## monoclinic RbGeBrI₂ (Cm, no. 8)
MACE-MPA-0 (machine-learned potential) results
bulk modulus: 11 GPa

## KSb2 (Fd-3m), on the lattice of KBi2
PBEsol results
bulk modulus: 22 GPa

## monoclinic Sc₄In₃N₇ (C2/m, no. 12)
PBE results
bulk modulus: 180 GPa

## A-lanthana
SevenNet-l3i5 (machine-learned potential) results
bulk modulus: 112 GPa
experiment: bulk modulus = 102 GPa (powder, high-pressure X-ray diffraction)